First-principles data

hexagonal Ca5P3H (space group #193) by the Wannier-Mott model (on r2SCAN's masses and permittivity) => a_exc (Wannier-Mott) 24.7 angstrom, Wannier-Mott exciton binding energy 0.037 eV
PbClF (space group F-43m) by r2SCAN meta-GGA => electronic contribution to the dielectric constant 3.74, lowest optical phonon frequency 22 cm⁻¹, top of the phonon spectrum at Γ with the LO–TO correction applied 240 cm⁻¹
CsLiThSe3 (space group Cmcm) by r2SCAN+rVV10 => cell volume per atom 31.1 Å^3/atom
WSiO4 (space group C2/m) by r2SCAN+U => formation enthalpy -2.45 eV per atom
ScNiPH (space group P3m1) by r2SCAN meta-GGA => formation enthalpy -1.00 eV per atom
hexagonal La4YTh (space group #194) by r2SCAN meta-GGA => cell volume per atom 35.6 Å^3/atom
orthorhombic Tl2Te3 (space group #62) by r2SCAN meta-GGA => net magnetization 0.00 μB/atom
Cs2PtSb2 (space group Cmcm) by r2SCAN+rVV10 => net magnetization 0.00 μB/atom
orthorhombic Na2LiAlF6 (space group #33) by r2SCAN+rVV10 => ρ 2.86 g/cm3, ΔE vs. competing phases 57 meV atom⁻¹, cohesive energy 4.71 eV per atom
tetragonal Mg2Ir5B2As (space group #127) by PBEsol, quasi-harmonic to first order => average linear thermal expansion coefficient at 300 K (PBEsol) 8.5 ppm/K, PBEsol mean coefficient of linear thermal expansion (CLTE) between 300 and 1000 K 9.2 ppm/K, Grüneisen γ (PBEsol, 300 K) 2.07, thermal pressure coefficient αK_T at 300 K (PBEsol) 5.79 MPa/K
trigonal LiThCuP2 (space group #156) by r2SCAN meta-GGA (remark: without LO-TO splitting) => ω_max(Γ) 472 cm⁻¹
ThNF (space group R-3m), temperature: 300 by r2SCAN meta-GGA => τ_4ph⁻¹/τ_tot⁻¹ for heat-carrying modes (r2SCAN-BTE, T = 300 K) 4 %, phonon mean free path at 50% cumulative lattice thermal conductivity at 300 K (BTE, r2SCAN) 37.3 nm
orthorhombic Ni5Al3 (space group #65) by r2SCAN meta-GGA => transport spin polarisation Pt (negative for minority spin) 0.0 %, minimum plasma energy ħω_p over all directions 3.35 eV, largest principal value of the plasma frequency tensor 4.50 eV, resistivity scaling figure of merit ρ0 × λ 12.7 10⁻¹⁶ Ω m², best-axis resistivity scaling figure of merit ρ0 × λ 10.7 10⁻¹⁶ Ω m², ρ0λ along the worst transport axis 18.8 10⁻¹⁶ Ω m²
SrTiCl6 (space group R-3) by r2SCAN+rVV10 with independent particles and HSE06's gap, at long wavelengths => static birefringence Δn (IPA) 0.002, long-wavelength refractive index (IPA) 1.97
2H-WSe2 by r2SCAN, of the electrons alone => n_max − n_min 1.287, optical index n 3.425 [lab value: size of the birefringence = 1.34 (layered, uniaxial, at 1550 nm, optically negative, spectroscopic ellipsometry), refractive index = 4.5 (at 589 nm, only one index listed)]
Sr3GaN3 (space group P63/m) by r2SCAN+rVV10 => cell volume per atom 18.9 Å^3/atom [lab value: volume = 19.25 Å³/atom (235 K, diffraction)]
Zn2(HCO2)3(OH) (space group P1) by r2SCAN meta-GGA => ρ 3.00 g/cm3, cohesive energy 4.52 eV per atom
monoclinic Ca(OH)Br (space group #12) by at 0 K, the Pockels tensor => maximum rij^S 0.00 pm/V, maximum clamped n³r/ε (ε along the applied field) 0.00 pm/V, constant-strain EO figure of merit n³r in the most favorable direction 0.0 pm/V
orthorhombic BiIBr2 (space group #62) by r2SCAN+D3 => net magnetization 0.00 μB/atom
cubic Zr6AuBi (space group #200) by isotropic Eliashberg theory in PBEsol => superconducting transition temperature from isotropic Eliashberg theory 0.4 K
Tl3AsO4 (space group Imm2) by DD-r2SCANH with spin-orbit coupling => DD-r2SCANH minimum direct gap minus fundamental gap 0.21 eV
monoclinic ZrNb2O6F2 (space group #8) by r2SCAN+rVV10 => net magnetization 0.00 μB/atom
Rb2NaBiCl6 (space group Fm-3m) by the Bethe-Salpeter equation (on r2SCAN's bands) => BSE-calculated electron–hole binding energy of the lowest-lying spin-singlet exciton 1.138 eV, first bright exciton energy above S1 0.000 meV, total oscillator strength per unit volume of the lowest-energy bright exciton 2.01 per nm³, oscillator strength of the first bright exciton along its strongest polarization direction 2.0 per nm³, E(S1) − E(T1) 819.9 meV
hexagonal NbC (space group #194) by r2SCAN meta-GGA => formation enthalpy -0.26 eV per atom [lab value: NbC (Fm-3m): formation enthalpy = -138 kJ/mol (298 K)]
tetragonal Pt2SeCl2 (space group #119) by r2SCAN meta-GGA => ρ 7.76 g/cm3, ΔE vs. competing phases -37 meV atom⁻¹
KSbTe2 (space group R-3m) by r2SCAN, of the electrons alone, at long wavelengths => n_max − n_min 1.416, optical index n 3.440
tetragonal RaAgTeF (space group #129) by HSE06 hybrid DFT => calculated smallest direct band-gap energy Eg,dir 2.21 eV
trigonal ZnMnO2 (space group #156) by r2SCAN+U => cell volume per atom 12.6 Å^3/atom
NiCr2S4 (space group C2/m) by HSE06 hybrid DFT => calculated smallest direct band-gap energy Eg,dir 1.34 eV
ScRuGe (space group P-62m) by r2SCAN meta-GGA => net magnetization 0.00 μB/atom
tetragonal La2ZnO4 (space group #139) by r2SCAN+rVV10 => ρ 7.06 g/cm3, cohesive energy 6.17 eV per atom
K2NaAlH6 (space group Fm-3m) by the Bethe-Salpeter equation (on r2SCAN's bands) => BSE-calculated electron–hole binding energy of the lowest-lying spin-singlet exciton 0.628 eV, energy difference ΔE between the first non-dark singlet state and the lowest singlet state 488 meV